DFT results

Formula & Space group & Case & Theory & Remark & Result & observed \\
\hline
ZnBeO$_{2}$ & Pna2$_{1}$, #33 & - & DD-RSH-CAM with spin-orbit coupling & - & calculated DD-RSH-CAM minimum direct gap minus fundamental gap 0.00 eV & - \\
BaHfN2 & P4/nmm & (001) surface & band alignment in G0W0 (on r2SCAN's bands) & - & G0W0 ionization potential 2.91 eV; E$_{vac}$ − E$_{CBM}$ (G0W0, most stable face) 0.43 eV & - \\
VCoSi & Pnma & - & DFT-r2SCAN & - & E$_{f}$ -0.6 eV atom⁻¹ & - \\
Ti$_{3}$CoNi$_{2}$Pt$_{6}$ & P4/mmm, #123 & - & DFT-r2SCAN & - & K$_{0}$ 238 GPa & - \\
Ir$_{10}$Cu$_{2}$Au$_{18}$Be$_{10}$Al$_{5}$ & I4/m, #87 & - & DFT-r2SCAN & - & K$_{0}$ 186 GPa & - \\
Cs$_{5}$YBi$_{4}$Te$_{10}$ & C2/m, #12 & - & r2SCAN+rVV10 & - & ρ 5.92 g/cm³; E$_{hull}$ (compound itself excluded from the hull) 2 meV/atom; cohesive energy (E$_{coh}$) 3.10 eV atom⁻¹ & - \\
K$_{3}$DySc$_{2}$O$_{6}$ & P6$_{3}$/mcm, #193 & - & DFT-HSE06 & 4f moments left out & magnetic moment 0.0 μ_B/atom & - \\
ZrSnS$_{3}$ (101) surface & Pnma, #62 & - & r2SCAN+rVV10 & - & surface formation energy 0.3 J m-2 & - \\
AuAlF$_{8}$ & Pccn, #56 & - & r2SCAN+rVV10 & - & atomic volume 13 Å³/atom & - \\
Cs3TlW2S8 & Pc & - & HSE06+D3 & - & calculated energy band gap 2.9 eV & - \\
In$_{3}$W$_{4}$Se$_{11}$ (0001) surface & P3, #143 & - & r2SCAN+rVV10 & may be polar & surface formation energy 0.1 J m-2 & - \\
Ti$_{3}$Cr$_{2}$Tc$_{2}$ (11$\bar{2}$6) surface & R$\bar{3}$m, #166 & - & DFT-r2SCAN & - & surface formation energy 2.6 J m-2 & - \\
Ba$_{2}$In$_{5}$As$_{5}$ & Pnma, #62 & - & DFT-HSE06 & - & calculated energy band gap 0.6 eV & - \\
W$_{16}$Mo$_{15}$Os & Immm, #71 & - & DFT-r2SCAN & - & K$_{0}$ 300 GPa & - \\
LaBiSe & P4/nmm & (111) surface & r2SCAN+rVV10 & - & E$_{vac}$ − E$_{VBM}$ 3.7 eV & - \\
2H-AuAlO2 & P63/mmc & - & DFT-r2SCAN & - & E$_{f}$ -2.1 eV atom⁻¹ & - \\
Sm$_{2}$Mg$_{2}$NiCuBi$_{4}$ & P3m1, #156 & - & HSE06+D3 & 4f moments left out & magnetic moment 0.0 μ_B/atom & - \\
2H-CrS$_{2}$ & P6$_{3}$/mmc, #194 & - & r2SCAN+rVV10 & - & largest atomic magnetic moment 1.53 Bohr magnetons; net magnetization 0.00 T; lowest energy among non-FM spin configurations, referenced to FM -94 meV per magnetic atom & - \\
Sc$_{2}$WO$_{6}$ & C2/c, #15 & - & DFT-r2SCAN & - & atomic volume 11 Å³/atom & - \\
CsAlAs$_{2}$Se$_{5}$ & P1, #1 & - & DFT-r2SCAN & - & K$_{0}$ 14 GPa & - \\
Ca2HfZrO6 & P21/c & neutral O vacancy & DFT-r2SCAN & - & total magnetic moment change ΔM upon vacancy formation 0.00 Bohr magnetons & - \\
Nb3MoCrSiB2 & Fmm2 & dilute Cu solute & DFT-r2SCAN & - & copper heat of solution 1.11 eV; E$_{sol}$(Cu) at the solubility limit 1.16 eV; change in supercell volume due to one Cu atom 0.0 Å³; solution enthalpy difference (at saturation minus from the element) 0.05 eV & - \\
LuBiMg$_{2}$O$_{6}$ & R3, #146 & - & DFT-r2SCAN & - & E$_{f}$ -2.5 eV atom⁻¹ & - \\
MgZn$_{3}$BeSe$_{5}$ & P3m1, #156 & - & DFT-HSE06 & - & calculated energy band gap 2.6 eV & - \\
HgBe$_{4}$Te$_{5}$ & C222, #21 & - & r2SCAN+rVV10 & - & atomic volume 25 Å³/atom & - \\
LuY$_{4}$Co$_{4}$Al$_{3}$ (100) surface & Pm, #6 & - & DFT-r2SCAN & - & surface formation energy 1.4 J m-2 & - \\
Fe5Al8 & I-43m & - & DFT-r2SCAN & - & E$_{f}$ -0.2 eV atom⁻¹ & - \\
Zn$_{2}$OSe & I$\bar{4}$2d, #122 & - & DFT-HSE06 & - & atomic volume 17 Å³/atom & - \\
MgZr$_{4}$Al$_{3}$C$_{5}$Bi$_{2}$ (0001) surface & P$\bar{6}$m2, #187 & - & DFT-r2SCAN & - & surface formation energy 0.1 J m-2 & - \\
CrTi$_{3}$O$_{8}$ & Pmmm, #47 & - & DFT-r2SCAN & the magnetic order is undecided & largest atomic magnetic moment 1.84 Bohr magnetons; net magnetization 0.19 T; Fermi-level spin polarization magnitude 100 %; lowest energy among non-FM spin configurations, referenced to FM -1 meV per magnetic atom & - \\
massicot (PbO) & - & - & DFT-HSE06 & - & calculated min. direct gap 3.26 eV & PbO (P4/nmm): smallest direct gap 2.84 eV (300 K, optical absorption) \\
Li$_{3}$Ca$_{3}$Y$_{3}$Mg$_{17}$Zn$_{3}$ & R3m, #160 & NSP calculation & DFT-r2SCAN & - & E$_{f}$ -0.1 eV atom⁻¹ & - \\